Computed values

Task: estimate the r²SCAN+rVV10 result for InI$_{2}$Br (C2/m).
Answer: energy of formation -0.67 eV/atom

Task: estimate the HSE06 result for Ca$_{7}$SiSb$_{2}$O$_{2}$ (I4/mmm).
Answer: calculated band gap 0.90 eV

Task: estimate the r²SCAN result for KTcCuH9 (Amm2).
Answer: strongest Raman line above 50 cm⁻¹ 1153 cm⁻¹, scattering efficiency of the strongest Raman line above 50 cm⁻¹ 3014.4 10⁻⁹ per cm and steradian, scattering efficiency of all the Raman lines above 50 cm⁻¹, longitudinal ones aside 5761.7 10⁻⁹ per cm and steradian, share of the strongest Raman line in the area of all above 50 cm⁻¹, longitudinal ones aside 52 % and highest vibration at Γ, without the longitudinal shift 1993 cm⁻¹

Q: What does r²SCAN+rVV10 give for NaMg4Sb3 (R-3m) (no spin)?
A: The bulk modulus is 34 GPa.

Q: What does r²SCAN give for SnNF (P4/nmm)?
A: The volume is 13.2 Å³/atom.

Task: estimate the r²SCAN result for NiBeSi (nickel beryllium silicide) (Pnma).
Answer: volume 10.1 Å³/atom

Task: estimate the r²SCAN result for ScCrO$_{2}$(OH)$_{2}$ (Fdd2).
Answer: largest altermagnetic splitting 0.17 eV, mean altermagnetic splitting 0.043 eV and lead of the best altermagnetic order over the best other 1.5 meV per magnetic atom

Q: What does PBE give for the Nb-Rh compound Nb$_{7}$Rh (I4/mcm)?
A: The energy of formation is 0.01 eV/atom.

Experiment gives KF (Fm-3m) a band gap of 10.8 eV and a density of 2.48 g/cm³ (cubic, 298 K).
Q: What does HSE06 give for B1 KF?
A: The calculated least direct gap is 8.10 eV and the density is 2.49 g/cm³.

Task: estimate the r²SCAN result for CaGeF6 (Pna21).
Answer: energy of formation -3.28 eV/atom

Q: What does r²SCAN give for ThZnAs$_{2}$ (thorium zinc arsenide) (I4/mcm)?
A: The net moment is 0.00 μB/atom.

Task: estimate the r²SCAN+D4 result for AlHg₃Cl₄ (P-1, triclinic).
Answer: volume 27.4 Å³/atom

Task: estimate the DD-r²SCANH with spin-orbit coupling result for α-BaAlF$_{5}$.
Answer: excess of the least direct gap over the band gap by DD-r2SCANH 0.02 eV

Q: What does r²SCAN+rVV10 give for PaSbTe (I4/mmm)?
A: The density is 9.38 g/cm³, the energy above competing phases is 24 meV/atom, the cohesive energy is 4.89 eV/atom and the states at Fermi level is 0.77 per eV per atom.

Task: estimate the r²SCAN+rVV10 result for IrRb₂Cl₆ (Fm-3m, cubic).
Answer: net moment 0.11 μB/atom

Task: estimate the HSE06 result for Cs$_{2}$CuInCl$_{6}$ (cesium copper indium chloride) (P$\bar{6}$m2).
Answer: calculated least direct gap 1.42 eV

Q: What does r²SCAN+D4 give for LuBiO$_{2}$Se (P2$_{1}$/m)?
A: The net moment is 0.00 μB/atom.

Q: What does r²SCAN give for CoCrN2 (Pna21)?
A: The largest atomic moment is 2.18 μB, the magnetisation is 0.27 T, the size of the spin polarisation at Fermi level is 100 % and the lead of parallel spins over the best other order is -173 meV per magnetic atom.

Q: What does PBE give for the Y-Sn compound Y$_{4}$Sn$_{3}$ (I$\bar{4}$3d)?
A: The net moment is 0.00 μB/atom.

Task: estimate the PBE0 result for SmZrF$_{7}$ (samarium zirconium fluoride) (P2$_{1}$) (remark: 4f levels left out).
Answer: calculated least direct gap 9.24 eV

Q: What does r²SCAN give for CuFeO$_{3}$ (copper iron oxide) (Imm2)?
A: The volume is 11.0 Å³/atom.

Q: What does r²SCAN+rVV10 give for spinel MgSc$_{2}$Se$_{4}$?
A: The energy to give off solid Se is 1.91 eV per Se atom and the mass that the first step gives off as Se is 6.4 %.

Task: estimate the r²SCANh result for Ba$_{2}$SmNbO$_{6}$ (barium samarium niobium oxide) (Fm$\bar{3}$m).
Answer: volume 15.6 Å³/atom

Task: estimate the r²SCAN result for Pd$_{3}$Sb (palladium antimonide) (Pmma).
Answer: density 11.28 g/cm³, energy above competing phases 40 meV/atom, cohesive energy 4.10 eV/atom and states at Fermi level 0.51 per eV per atom